Calculations on the (100) HgMg₄Te₅ surface (space group I-4) (20.4 Å thick film) with r2SCAN meta-GGA yield a surface energy per unit area of 0.53 J m-2.
Calculations on the (10-10) Pd₂Si surface (space group P-62m) (11.3 Å thick film) with MACE-MPA-0 (machine-learned potential) yield a surface energy per unit area of 1.42 J m-2.
With vdW-DF, we obtain for the (10-10) CoNi₂Si₆ surface (space group P-3m1) (9.8 Å thick film) (remark: doubtful) a density of states within about 0.2 eV of the Fermi energy of 0.290 states/eV per atom.
Calculations on the (111) Cs₂SeBr₆ surface (space group Fm-3m) (12.3 Å thick film) with HSE06@PBE yield a computed band gap of 2.87 eV.
Calculations on the (100) LaFe₂Si₂ surface (space group I4/mmm) (8.1 Å thick film) with GGA-PBE (remark: doubtful) yield an average nearest-neighbor distance ⟨d_NN⟩ of 2.415 Å, a z_max − z_min of the slab's atomic positions of 6.253 Å and a smallest interatomic separation of 2.243 Å.
With optB88-vdW, we obtain for a sheet of SbGaSe2Te (space group R3m) (1 layer) (remark: doubtful: the gap is so narrow that the bands may be crossed or inverted) a computed band gap of 0.09 eV.
With PBE+D3(BJ), we obtain for In₂Ga₂SSe₃ (space group P3m1) a single-crystal elastic constant C13 of 11.05 GPa, a single-crystal elastic constant C33 of 39.75 GPa and a single-crystal elastic constant C44 of 8.65 GPa.
Calculations on LaGe₂TaO₈ (space group I-4m2) with GGA-PBEsol yield a formation energy of -2.39 eV per atom.
With MACE-MPA-0 (machine-learned potential), we obtain for a 2D slab of Ni₂SbTe₂ (space group P6₃/mmc) (1-layer slab) (remark: doubtful: it includes the strain energy of another functional's geometry) a formation energy of -0.25 eV per atom.
Calculations on K₂MgNiF₆ (space group P4/mmm) with GGA-PBEsol yield a V/N of 12.8 Å^3/atom.
Measurements on the (110) surface of ZnTe (F-43m) find an ionisation energy of 5.75 eV ((110) face). Calculations on the (110) ZnTe surface (4.4 Å thick film) with HSE06@PBE yield a valence band maximum below the vacuum level of 5.90 eV.
With GGA-PBEsol, we obtain for neutral V_Si (next to 4 Si and 4 Ti) in ZrTi₃Si₈ (space group Amm2) (36-atom simulation cell) an average nearest-neighbor outward relaxation at the defect site of -0.025 Å and a maximum displacement of a host atom from its unrelaxed position of 0.137 Å.
Calculations on neutral V_Si in Si₂N₂O (space group Cmc2₁) (30-atom simulation cell) with HSE06@PBE yield a computed largest spacing between adjacent energy levels near the Fermi level of 4.047 eV, a computed gap between the highest occupied and lowest unoccupied levels of 0.996 eV, a net μ_spin per cell of 4 Bohr magnetons and a highest spin magnetic moment among all atomic sites of 0.363 Bohr magnetons.
Calculations on Ta_Zr (next to 4 S and 4 Se) in a sheet of ZrSeS₂ (sublattice concentration 1/8) with GGA-PBEsol (remark: doubtful) yield an E_vac − E_F of 5.11 eV.
With GGA-PBEsol, we obtain for W₄Mo₃ (space group I4/mmm) a single-crystal elastic constant C44 of 127.8 GPa, a Poisson's ratio (Hill) of 0.300, a longitudinal sound velocity v_l (polycrystalline) of 5.619 km s⁻¹, a v_t (polycrystal) of 3.006 km s⁻¹ and a θ_D^el of 400.7 K.
When GeSe (Pnma) is measured, the band gap is 1.26 eV (nanostructure, 4 layers, diffuse reflectance). With HSE06@PBE, we obtain for a 2D slab of α-GeSe (thickness of 3 layers) a computed band gap of 1.39 eV.